Simulation summary

P2PbRu (R3m) was studied in PET-OMat-S (machine-learned potential) (remark: without LO-TO splitting), where its highest-frequency Γ mode without LO–TO splitting equals 367 cm-1. Within rigid-ion Morse (force field), tetragonal O2Zr ((001)-plane biaxial strain: +1.2%) (remark: doubtful; without LO-TO splitting) is found to have a highest-frequency Γ mode without LO–TO splitting of 720 cm-1. In the lab, unstrained O2Zr (tetragonal, P42/nmc) shows a highest zone-centre phonon of 648 cm⁻¹ (powder, Raman spectroscopy). GaHSnSr (P3m1) (constrained to the SrGaGeH lattice) was studied in r2SCAN (remark: without LO-TO splitting), where its highest-frequency Γ mode without LO–TO splitting equals 1306 cm-1. Within r2SCAN, Al2NP (P3m1) (remark: without LO-TO splitting) is found to have a highest-frequency Γ mode without LO–TO splitting of 665 cm-1. CO4Ti (F-43m) was studied in PBEsol (remark: without LO-TO splitting), where its highest-frequency Γ mode without LO–TO splitting equals 1157 cm-1. CrN2W (P-3m1) was studied in PBEsol (remark: doubtful; without LO-TO splitting), where its highest-frequency Γ mode without LO–TO splitting equals 639 cm-1. rock-salt TaC (Fm-3m) was studied in PBEsol (remark: without LO-TO splitting), where its highest-frequency Γ mode without LO–TO splitting equals 566 cm-1. Within r2SCAN, B2Co3Zr (P6/mmm) (remark: without LO-TO splitting) is found to have a highest-frequency Γ mode without LO–TO splitting of 659 cm-1. Within r2SCAN, AlNbO4 (Pbcn) ((001)-plane biaxial strain: -2.4%) (remark: without LO-TO splitting) is found to have a highest-frequency Γ mode without LO–TO splitting of 890 cm-1. Within PBE+D3(BJ), Al4SSe3 (P3m1) (remark: without LO-TO splitting) is found to have a highest-frequency Γ mode without LO–TO splitting of 471 cm-1. PbCd2SSe2 (P-3m1) (+2.4% biaxial strain in the (0001) plane) was studied in PBE (remark: without LO-TO splitting), where its highest-frequency Γ mode without LO–TO splitting equals 190 cm-1. theta-CuGa2 (P4/mmm) (biaxially strained by +4.5% in the (001) plane, cell otherwise fixed) was studied in PBEsol (remark: without LO-TO splitting), where its highest-frequency Γ mode without LO–TO splitting equals 231 cm-1.